Calculated properties

r²SCAN run on B1 potassium fluoride (remark: doubtful: it includes the strain energy of another functional's geometry) finished: heat of formation = -2.92 eV atom⁻¹ [measured: formation enthalpy -567.3 kJ/mol (298 K)]
SevenNet-0+D3(BJ) (machine-learned potential) run on ScInAl2O6 in R3 finished: heat of formation = -2.85 eV atom⁻¹
PBEsol run on Mo₃SiC₄ in P4̄3m (remark: doubtful: it includes the strain energy of another functional's geometry) finished: heat of formation = 0.47 eV atom⁻¹
SevenNet-l3i5 (machine-learned potential) run on Ba₃SrZr₄O₁₂ in Pm finished: heat of formation = -3.23 eV atom⁻¹
LDA run on GeSc2Te2S2 in I-4m2 finished: heat of formation = -1.06 eV atom⁻¹
revTPSS run on MgCd₃O₄ in Pm3̄m finished: heat of formation = -1.39 eV atom⁻¹
PET-OMat-S (machine-learned potential) run on Co₂NiSi₆ in Immm finished: heat of formation = -0.44 eV atom⁻¹
PBEsol run on beta-germanium nitride in P6₃/m (remark: doubtful: it includes the strain energy of another functional's geometry) finished: heat of formation = -0.13 eV atom⁻¹ [measured: Ge3N4 (phase not stated): formation enthalpy -15.1 kcal/mol (298 K)]
PET-OMat-S+D3(BJ) (machine-learned potential) run on MnReS₄ in P1̄, two-dimensional crystal, layer count 1 finished: heat of formation = -0.56 eV atom⁻¹
PBE+D3(BJ) run on Li₂CaAg₃ in P3̄m1 (remark: doubtful: it includes the strain energy of another functional's geometry) finished: heat of formation = -0.21 eV atom⁻¹
PET-OMat-S (machine-learned potential) run on CoPd in C2/m finished: heat of formation = 0.05 eV atom⁻¹
optB88-vdW run on Ag₅CuSn₆ in R3̄ (remark: doubtful: it includes the strain energy of another functional's geometry) finished: heat of formation = 0.03 eV atom⁻¹
PET-OMAD-S (machine-learned potential) run on MoReS₂Te₂ in Cm, two-dimensional crystal, layer count 1 (remark: doubtful: it includes the strain energy of another functional's geometry) finished: heat of formation = -0.34 eV atom⁻¹
SevenNet-l3i5+D3(BJ) (machine-learned potential) run on In₃GaSe₃S in Cm finished: heat of formation = -0.52 eV atom⁻¹
optB88-vdW run on indium monoselenide in R3m (remark: doubtful: it includes the strain energy of another functional's geometry) finished: heat of formation = -0.50 eV atom⁻¹ [measured: formation enthalpy -118 kJ/mol (at 298 K)]
LDA run on Ru₂IrCo in I4/mmm (remark: doubtful: it includes the strain energy of another functional's geometry) finished: heat of formation = 0.09 eV atom⁻¹